Ta2Ti2Au2N3 [R-3m] was studied in r²SCAN, where its magnetic moment per atom equals 0.00 Bohr magnetons per atom.

Within r2SCAN+rVV10, PtCs2Te2S [P1] is found to have a B_0 of 20 GPa.

Sn3Zr2Hf4N4 [Pmm2] was studied in r²SCAN, where its magnetic moment per atom equals 0.00 Bohr magnetons per atom.

Ca10CoCr9O38(O2) [P1] was studied in r2SCAN+U (remark: the magnetic order is undecided), where its magnetic moment per atom equals 0.00 Bohr magnetons per atom.

Within RPBE, NiP3 (nickel triphosphide) [Im-3] (slab: large) is found to have an adsorption energy of COOH calculated with the RPBE functional of -0.52 eV, an adsorption energy of HCOO calculated with the RPBE functional of -0.61 eV and an E_ads(COOH) − E_ads(HCOO) (RPBE) of 0.09 eV.

Within HSE06, Pb11In6SnTe12I6 [Cm] is found to have a calculated direct gap E_g^dir of 0.58 eV.

Within r2SCAN+rVV10, orthorhombic thallous bromide is found to have a mean atomic volume of 32.7 Å³ per atom. In experiments on TlBr (Pm-3m), the volume is 31.52 Å³/atom (diffraction).

CuLiO2 [C2/m] was studied in r²SCAN, where its B_0 equals 92 GPa.

Within r2SCAN+rVV10, the (213) surface of Cs2AuH2 [I4/mmm] is found to have a surface energy of 0.20 J m-2.

scheelite hafnium germanate was studied in r2SCAN+rVV10, where its G equals 106 GPa and its elastic modulus (E) equals 278 GPa.

ZrGe2 (zirconium digermanide) [Cmmm] was studied in r²SCAN, where its B_0 equals 116 GPa.

Within r²SCAN, GaNiAc [P4/nmm] is found to have a mean atomic volume of 23.3 Å³ per atom.